Formula	Symmetry	Case	experiment	Functional	Remark	Result
TiVO4	Pmn21	(100) surface, 5.8 Å film	-	r2SCAN	-	largest local spin magnetic moment μ_spin 0.815 μB
MgTbPb	F-43m, #216	-	MgTbPb (I4/mmm): ordered moment 8.11 μB (for Tb, 2 K, neutron powder diffraction)	PBEsol	-	largest local spin magnetic moment μ_spin 5.576 μB
chromous fluoride	P2_1/c, #14	-	ordered moment 3.6 μB (for Cr, give or take 0.2, at 1.9 K, by neutron diffraction, on a powder)	PBE	-	largest local spin magnetic moment μ_spin 3.260 μB
α-titanous chloride	-	two-dimensional crystal, 1 layer	-	r2SCAN+D3(BJ)	-	largest local spin magnetic moment μ_spin 0.880 μB
InSi26C27	F-43m, #216	-	-	r2SCAN	-	largest local spin magnetic moment μ_spin 0.088 μB
vanadium oxymonochloride	Pmmn, #59	two-dimensional crystal, 2 layers	-	PBE+U	-	largest local spin magnetic moment μ_spin 1.860 μB
NiAu	R-3m, #166	Ni(Au)^0 defect, 32-atom cell	-	PBE	-	largest local spin magnetic moment μ_spin 0.569 μB
Na2MnCl4	Pbam, #55	-	-	BLYP	-	largest local spin magnetic moment μ_spin 4.472 μB
NiIBr	-	two-dimensional crystal	-	HSE06	-	largest local spin magnetic moment μ_spin 1.515 μB
Ni2PdAu	Pmm2, #25	-	-	revPBE	-	largest local spin magnetic moment μ_spin 0.739 μB
Al1 B1 N2	#8	Zn dopant on a B site (site 3 of 3), Zn doping level: 11.1%	-	mBJ	-	largest local spin magnetic moment μ_spin 0.376 μB
KNbO3	Pm	neutral O vacancy (6-fold site), 30-atom cell	-	LDA	-	largest local spin magnetic moment μ_spin 0.000 μB
Mn2NF	R-3m, #166	Cl(F) defect, 1 in 7	-	PBE	not the ground state; doubtful	largest local spin magnetic moment μ_spin 3.522 μB
cubic aluminum monophosphide	-	V(P)^0 defect, 54-atom cell	-	PBEsol	-	largest local spin magnetic moment μ_spin 0.043 μB
anti-CdCl2-type dicesium oxide	R-3m, #166	F(O) defect, under +2% of biaxial strain in the (0001) plane, 8.33% F	-	HSE06	-	largest local spin magnetic moment μ_spin 0.003 μB
yttrium orthochromite(001) slab	Pnma, #62	7.8 Å film	-	PBEsol	not the ground state	largest local spin magnetic moment μ_spin 2.234 μB
Pb4FeRuTa2O12	I4/mmm, #139	-	-	HSE06	-	largest local spin magnetic moment μ_spin 3.976 μB
ThCr2B6	Immm	F substituting for B (site 2 of 2), 16.7% F	-	r2SCAN+rVV10	doubtful: differences from other cells or methods may come from unequal k-meshes, smearings or other settings	largest local spin magnetic moment μ_spin 1.107 μB
BaCuF4	Cmc2_1, #36	-	-	r2SCAN	-	largest local spin magnetic moment μ_spin 0.782 μB
Ni12Ge2AlSi	I4/mmm, #139	-	-	PBE	-	largest local spin magnetic moment μ_spin 0.060 μB; mixing enthalpy with respect to P4/mmm Ni6GeSi and P4/mmm Ni6GeAl 1.629 meV per atom
InFe3O6	R3, #146	-	-	PBEsol	-	largest local spin magnetic moment μ_spin 3.751 μB
TiBrCl(100) slab	P4/nmm, #129	9.2 Å film	-	PBEsol	-	largest local spin magnetic moment μ_spin 2.136 μB
AuCrS2	R-3m, #166	-	-	PBEsol	-	largest local spin magnetic moment μ_spin 2.771 μB
NiClI	R3m	sheet, 2 layers	-	LDA+U	-	largest local spin magnetic moment μ_spin 1.461 μB
Mg5ZnO6	P2/m, #10	N(O) defect (site 1 of 4), 1 in 12	-	PBE	-	largest local spin magnetic moment μ_spin 0.463 μB
calcite-type TiBO3	R-3c	-	-	PBE	-	largest local spin magnetic moment μ_spin 0.912 μB
Cd2MnS3	P3m1, #156	-	-	PBEsol	not the ground state	largest local spin magnetic moment μ_spin 4.255 μB
GaAl2N3	P3m1, #156	V(Al)^0 defect (site 1 of 2), 24-atom cell	-	r2SCAN	-	largest local spin magnetic moment μ_spin 0.542 μB
GeCrTe3	-	two-dimensional crystal	-	PBEsol	-	largest local spin magnetic moment μ_spin 2.801 μB
Cr4O4BrCl3	-	two-dimensional crystal	-	PBEsol	-	largest local spin magnetic moment μ_spin 2.378 μB; mixing energy relative to isostructural CrOBr and CrOCl sheets -0.539 meV per atom
rutile titanium(IV) oxide	-	V(Ti)^0 defect, 24-atom cell	-	r2SCAN	doubtful	largest local spin magnetic moment μ_spin 0.891 μB
wolframite nickel tungsten oxide(001) slab	-	9.8 Å film	-	HSEsol	not the ground state	largest local spin magnetic moment μ_spin 1.676 μB